First-principles data

Task: estimate the GFN1-xTB (tight binding) result for orthorhombic CN$_{3}$Ti$_{4}$ (Pmmm) (under 6 GPa).
Answer: volume 9.2 Å³/atom

Task: estimate the PBEsol result for monoclinic Ge$_{3}$N$_{8}$SiSn$_{2}$ (C2/m).
Answer: volume 10.7 Å³/atom

Task: estimate the MACE-MPA-0 (machine-learned potential) result for wurtzite zinc(II) oxide (-1.6% strain applied along the [1-100] axis).
Answer: volume 12.4 Å³/atom
When unstrained ZnO (P63mc) is measured, the volume is 11.90 Å³/atom (298 K, diffraction).

Q: What does PBEsol give for HfZr2GeO8 (Pmm2)?
A: The volume is 10.8 Å³/atom.

Q: What does optB88-vdW give for rhombohedral LuGa$_{2}$AlSe$_{6}$ (lutetium gallium aluminum selenide) (R3)?
A: The volume is 24.0 Å³/atom.

Task: estimate the LDA result for trigonal B$_{2}$NP (P3m1) (+1% strain applied along the [1-100] axis).
Answer: volume 8.6 Å³/atom

Task: estimate the SevenNet-l3i5 (machine-learned potential) result for tetragonal MnFeNi$_{6}$ intermetallic (P4/mmm).
Answer: volume 11.1 Å³/atom

Q: What does r²SCAN+D3(BJ)-ATM give for trigonal GeSiW (P3$_{2}$12) (-1.5% strain applied along the [0001] axis)?
A: The volume is 14.0 Å³/atom.

Task: estimate the MACE-MPA-0 (machine-learned potential) result for rhombohedral CrGeO$_{3}$ (R-3) (remark: doubtful: it relaxed to a cell whose proportions differ from the given one's by over 8%).
Answer: volume 14.9 Å³/atom

Task: estimate the rev-vdW-DF2 result for trigonal Ge$_{2}$Sc$_{2}$Se$_{5}$ (P-3m1).
Answer: volume 23.5 Å³/atom

Task: estimate the SevenNet-l3i5 (machine-learned potential) result for B19 IrW (Pmma).
Answer: volume 15.2 Å³/atom
In experiments on IrW (Pmma), the volume is 14.78 Å³/atom (diffraction).

Q: What does PET-OMAD-S (machine-learned potential) give for trigonal Ga$_{2}$NP (P3m1) (under biaxial strain of +1.5% in the (0001) plane)?
A: The volume is 15.7 Å³/atom.

Q: What does GFN1-xTB (tight binding) give for rhombohedral C$_{7}$Si$_{6}$Sn (R3m)?
A: The volume is 11.6 Å³/atom.

Task: estimate the PET-OMAD-S+D3(BJ) (machine-learned potential) result for tetragonal Li$_{4}$NaF$_{5}$ (lithium sodium fluoride) (I4/mmm).
Answer: volume 8.8 Å³/atom

Q: What does PBE give for tetragonal Ag$_{3}$CuNi$_{2}$Sn$_{2}$ intermetallic (P-4m2)?
A: The volume is 16.3 Å³/atom.

Task: estimate the MACE-MPA-0+D3(BJ) (machine-learned potential) result for tetragonal tungsten triselenide (P-42$_{1}$m) (under biaxial strain of -1.6% in the (001) plane) (remark: doubtful: it relaxed to a cell whose proportions differ from the given one's by over 8%).
Answer: volume 28.9 Å³/atom

Q: What does PBEsol give for orthorhombic YSc$_{2}$InN$_{4}$ (yttrium scandium indium nitride) (Cmme)?
A: The volume is 12.3 Å³/atom.

Task: estimate the SevenNet-l3i5 (machine-learned potential) result for SiPb (P63/mmc).
Answer: volume 27.1 Å³/atom

Task: estimate the PET-OMAD-S (machine-learned potential) result for MgCu2-type Al$_{2}$Ca.
Answer: volume 20.9 Å³/atom
Measurements on it find a volume of 21.49 Å³/atom (diffraction).

Q: What does MEAM (force field) give for orthorhombic MnFe$_{2}$Ni$_{9}$ intermetallic (Cmmm) (under biaxial strain of +1.5% in the (100) plane)?
A: The volume is 11.5 Å³/atom.

Q: What does r²SCAN give for hexagonal WMoN$_{2}$ (tungsten molybdenum nitride) (P-6m2) (ordered P-6m2 structure with 62% unlike-atom pairs)?
A: The volume is 10.2 Å³/atom.

Q: What does LDA give for trigonal AuIn$_{2}$ intermetallic (P-3m1)?
A: The volume is 21.9 Å³/atom.
Measurements on AuIn2 (Fm-3m) find a volume of 22.91 Å³/atom (diffraction).

Task: estimate the PBEsol result for AlB2-type scandium diboride (-0.5% strain applied along the [1-100] axis).
Answer: volume 9.8 Å³/atom
In the lab, unstrained ScB2 (P6/mmm) shows a volume of 10.08 Å³/atom (diffraction).

Q: What does PBEsol give for ZnB4In (Pmmm)?
A: The volume is 10.0 Å³/atom.

Task: estimate the SevenNet-0 (machine-learned potential) result for trigonal AsGa$_{6}$N$_{5}$ (P31m) (under biaxial strain of +1.6% in the (0001) plane).
Answer: volume 13.8 Å³/atom

Task: estimate the MACE-MPA-0 (machine-learned potential) result for hexagonal AsCl$_{2}$KSr$_{2}$ (P-6m2).
Answer: volume 32.2 Å³/atom

Q: What does PBEsol give for tetragonal CdHgSeTe (P4/mmm)?
A: The volume is 24.8 Å³/atom.

Q: What does optB88-vdW give for C11b niobium disilicide (I4/mmm)?
A: The volume is 15.2 Å³/atom.
Experiment gives NbSi2 (P6222) a volume of 14.60 Å³/atom (diffraction).

Task: estimate the SevenNet-l3i5 (machine-learned potential) result for Na3AgO3 (P42/mnm).
Answer: volume 15.3 Å³/atom

Task: estimate the PET-OMAD-S (machine-learned potential) result for orthorhombic Cu$_{2}$NiSn intermetallic (Amm2) (+1.5% strain applied along the [100] axis).
Answer: volume 13.3 Å³/atom
In experiments on unstrained Cu2NiSn (Fm-3m), the volume is 13.26 Å³/atom (diffraction).

Q: What does rev-vdW-DF2 give for tetragonal ferrous sulfide (P4/nmm)?
A: The volume is 15.8 Å³/atom.
Experimentally, FeS (P4/nmm) has a volume of 16.98 Å³/atom (diffraction).

Task: estimate the MACE-MPA-0 (machine-learned potential) result for TaNb2VC2 (Cm) (+3.6% uniaxial strain along [100]).
Answer: volume 13.4 Å³/atom